Calculated properties

With TASK, we obtain for tetragonal Rh4Fe3Ge (#123) (at a pressure of 8 GPa) a calculated energy gap of 0.0 eV.
Calculations on orthorhombic BiZr2Ti2Sb (#63) with optB86b-vdW (remark: doubtful: it includes the strain energy of another functional's geometry) yield an E_f of -0.3 eV/atom.
Calculations on ZnIn2GeO6 (R-3) (on the lattice of ZnIn2SiO6) with HSE06 yield a calculated minimum direct band gap of 3.364 eV.
With r2SCAN+D3(BJ), we obtain for triclinic I8BrCl3 (#1) (remark: doubtful: it relaxed to a cell whose proportions differ from the given one's by over 8%) an E_f of -0.4 eV/atom.
Calculations on tetragonal Al3P2As (#119) with PBEsol yield an εs of 11.
With r²SCAN, we obtain for monoclinic HfK2Cl2Br4 (#12) (remark: doubtful) an electron band mass of 1.68 mₑ.
Calculations on tetragonal SnZnCa (#129) with PET-OMAD-S (machine-learned potential) yield an average volume per atom of 24 Å³/atom. When SnZnCa (P63mc) is measured, the volume is 23.86 Å³/atom (diffraction).
Calculations on rhombohedral CoNiO2 (#166) ((0001) in-plane biaxial strain of +3.6%) with optB88-vdW yield an average volume per atom of 10 Å³/atom.
With HSE12s, we obtain for hexagonal CrAs2 (#194) a wavenumber of the lowest-lying optical phonon at the Brillouin zone centre (negative if imaginary) of 68.69 cm⁻¹.
Calculations on triclinic TaCsOI3Br (#1) with SevenNet-l3i5+D3(BJ) (machine-learned potential) yield an E_f of -1.5 eV/atom.
Calculations on Ga3In2P4Sb (Cm) with r²SCAN yield an orientationally averaged effective hole mass (harmonic average) of 0.168 mₑ.
Calculations on tetragonal IrRu4Nb3 (#139) with HISS yield an average volume per atom of 15 Å³/atom.
Calculations on cubic ZnNb6Ta (#200) with MACE-MPA-0 (machine-learned potential) yield a VRH shear modulus G of 57.55 GPa, a VRH-averaged elastic modulus E of 153.0 GPa, an elastic tensor component C11 of 248.2 GPa, an elastic tensor component C12 of 100.2 GPa, an elastic tensor component C44 of 48.61 GPa and a VRH Poisson's ratio of 0.330.
Calculations on rhombohedral Li2KSb (#160) with MS0 yield an average volume per atom of 30 Å³/atom.
Calculations on TaNbNi (Ima2) with r²SCAN yield an E_f of -0.2 eV/atom.
With LDA, we obtain for orthorhombic La4Se3O4 (#38) ((010) in-plane biaxial strain of -2.4%) an avg. in-plane stress (+ = tension) of -4.259 GPa.
With PET-OMat-S (machine-learned potential), we obtain for tetragonal In5NiTi (#123) an E_f of -0.1 eV/atom.
With HSE06+D3(BJ), we obtain for BeTe (P-3m1) a calculated energy gap of 2.6 eV. When BeTe (zinc blende, F-43m) is measured, the band gap is 2.8 eV (300 K, indirect, optical reflection).
Calculations on SnCu (R-3m) with vdW-DF-cx yield an average volume per atom of 18 Å³/atom. Experiment gives SnCu (P63/mmc) a volume of 19.33 Å³/atom (diffraction).
Calculations on In2GaAs3 (Imm2) with r²SCAN yield an E_f of -0.4 eV/atom.
With HSE06, we obtain for B2 CuTi (at the lattice parameters of TiRu) an electronic DOS in a window of about ±0.2 eV centered on the Fermi energy of 0.452 states/eV per atom, a spin polarisation near the Fermi level of -9.63 % and a largest on-site spin moment of 0.881 μ_B.
Calculations on tetragonal Sn2NbZrSb2 (#99) (at the lattice parameters of ZrNbGe2Sb2) with HSE06 yield an electronic DOS in a window of about ±0.2 eV centered on the Fermi energy of 0.228 states/eV per atom.
With HISS, we obtain for WMo2Se2Te4 (P-6m2) a calculated minimum direct band gap of 0.884 eV.
With r2SCAN+rVV10, we obtain for W2Se3Te (P3m1) (-3% biaxial strain in the (0001) plane) a wavenumber of the lowest-lying optical phonon at the Brillouin zone centre (negative if imaginary) of 22.22 cm⁻¹.
With PBEsol, we obtain for MoAl (Pmma) (remark: without LO-TO splitting) a highest-frequency Γ mode without LO–TO splitting of 365 cm⁻¹.
With optB88-vdW, we obtain for tetragonal AlAuTe2 (#122) a wavenumber of the lowest-lying optical phonon at the Brillouin zone centre (negative if imaginary) of 13.77 cm⁻¹.
Calculations on tetragonal Ni2ZrSi2 (#139) (+1.5% [001] uniaxial strain) with MS1 yield an electronic DOS in a window of about ±0.2 eV centered on the Fermi energy of 0.576 states/eV per atom, an elastic strain energy of 1.769 meV atom⁻¹ and a longitudinal stress in uniaxial tension (+) or compression (−) of 2.409 GPa.
Calculations on monoclinic InBPSb (#11) with LDA yield an average volume per atom of 20 Å³/atom.
With HSE06, we obtain for tetragonal Pd2NiTi (#123) an average volume per atom of 14 Å³/atom.
Calculations on tetragonal SbVO4 (#141) with r²SCAN yield an average volume per atom of 13 Å³/atom.
With PBEsol, we obtain for hexagonal RuMoGe (#187) a θD from the mean sound velocity of 429.4 K.
Calculations on cubic Ru3CuSc4 (#229) with PBEsol yield a longitudinal wave speed cL in a polycrystal of 5.596 km s⁻¹, an aggregate shear-wave velocity VS of 2.896 km s⁻¹ and a θD from the mean sound velocity of 382.9 K.